At the PBEsol level, RuNbO4 [Cmmm] shows a volume of 11 Å^3/atom.
At the MACE-MPA-0 (machine-learned potential) level, zinc-blende aluminum monophosphide [#216] (-1% (110) biaxial strain) shows a volume of 20 Å^3/atom.
At the MACE-MPA-0 (machine-learned potential) level, Ni<sub>2</sub>LaBO<sub>6</sub> [#155] (remark: doubtful: it relaxed to a cell whose proportions differ from the given one's by over 8%) shows a volume of 11 Å^3/atom.
At the WC level, a 2D form of ordered Hf<sub>0.5</sub>Zr<sub>0.5</sub>SeTe (remark: doubtful) shows a work function of 4.9 eV.
According to PBE, CaNaAsO<sub>4</sub> [#62] (under biaxial strain of +4.5% in the (001) plane, other dimensions fixed) (remark: doubtful) has a strain energy of 23.99 meV atom⁻¹.
As measured, KAlF4 (P4/mbm) has a volume of 13.06 Å³/atom (diffraction). At the PET-MAD-S 1.6+D3(BJ) (machine-learned potential) level, KAlF4 [I-4m2] shows a volume of 15 Å^3/atom.
In the lab, SiO2 (P3121) shows a highest zone-centre phonon of 1157 cm⁻¹ (1.5 K, infrared reflectivity fit). At the LDA level, silicon(IV) oxide [#152] (remark: without LO-TO splitting) shows a maximum zone-center phonon frequency (no LO-TO splitting) of 1146 cm^-1.
At the rev-vdW-DF2 level, Ga<sub>2</sub>Cd<sub>3</sub>Pt<sub>3</sub> [#25] (ε_[001] = -0.8%, uniaxial) shows a density of states within about 0.2 eV of the Fermi energy of 0.340 states/eV per atom.
At the PBE+D3(BJ) level, ordered In<sub>0.5</sub>Ga<sub>0.5</sub>Se<sub>0.5</sub>Te<sub>0.5</sub> [#187] (-0.5% (0001) biaxial strain) shows a volume of 29 Å^3/atom.
According to PBE, ordered Mg<sub>0.5</sub>Zn<sub>0.5</sub>Se [#156] (ε_[1-100] = -1%, uniaxial) has a mean transverse strain ε<sub>trans</sub> of 0.313 %.
At the PBEsol level, ordered MgHf<sub>0.5</sub>Ti<sub>0.5</sub>O<sub>3</sub> [#225] shows a D<sub>calc</sub> of 5.066 g/cm3, a nearest-neighbor distance averaged over all atoms of 2.096 Å, a cell parameter a of 7.864 Å and an average distance from the Mg site to its 12 nearest neighbors of 2.781 Å.
According to r²SCAN+rVV10, Zr<sub>2</sub>LaKO<sub>6</sub> [#121] (remark: doubtful: it includes the strain energy of another functional's geometry) has an enthalpy of formation of -3.6 eV/atom.
At the PBEsol level, In<sub>3</sub>Au<sub>3</sub>N<sub>2</sub>Sb<sub>2</sub> [#99] (external pressure of 1 GPa) shows a volume of 20 Å^3/atom.
According to r²SCAN, a sheet of MoTe2 (+0.5% biaxial strain in its plane) (remark: without LO-TO splitting) has a maximum zone-center phonon frequency (no LO-TO splitting) of 292 cm^-1.
At the r²SCAN level, cristobalite-type boron arsenate [#82] (ε_[110] = +3%, uniaxial) shows a calculated band gap of 4.9 eV.
At the PBE level, CoNi2Si6 [P-3m1] (+0.5% biaxial strain in the (0001) plane) shows a cell parameter a of 3.839 Å, a unit-cell parameter c of 9.311 Å, a D<sub>calc</sub> of 4.817 g/cm3, a nearest-neighbor distance averaged over all atoms of 2.320 Å, a distance from silicon to the closest atom in its first coordination shell of 2.285 Å and a longest Si–neighbour distance in the first coordination sphere of 2.712 Å.
At the PET-OMAD-S (machine-learned potential) level, In<sub>7</sub>P<sub>2</sub>As<sub>5</sub> [#160] shows a volume of 27 Å^3/atom.
When Te (P3221) is measured, the bulk modulus is 23 GPa (298 K, isothermal). According to PBE+D3, t-tellurium has a compression modulus of 33 GPa.
At the HSEsol level, a sheet of TiSnS4 shows a calculated band gap of 0.8 eV.
According to PBE, PbSnGeSi<sub>3</sub>N<sub>8</sub> [#6] (+1% (001) biaxial strain) has an electron band mass of 0.34 m_e.
At the r²SCAN level, AlVO<sub>3</sub> [#161] (FM ordering) (remark: doubtful: it includes the strain energy of another functional's geometry) shows an enthalpy of formation of -2.9 eV/atom.
According to PBE, a 2D form of V<sub>3</sub>GeSe<sub>8</sub> has a work function of 5.2 eV.
Measurements on C (Fd-3m) find a highest zone-centre phonon of 1332 cm⁻¹ (diamond, single crystal, Raman). According to PBEsol, diamond (carbon) (remark: without LO-TO splitting) has a maximum zone-center phonon frequency (no LO-TO splitting) of 1306 cm^-1.
According to PBE, MoTi<sub>3</sub>Si<sub>4</sub> [#6] (ε = +3% along [010], all other strain components zero) has a density of states within about 0.2 eV of the Fermi energy of 0.699 states/eV per atom, a strain energy of 9.487 meV atom⁻¹ and a tension-positive uniaxial stress of 6.692 GPa.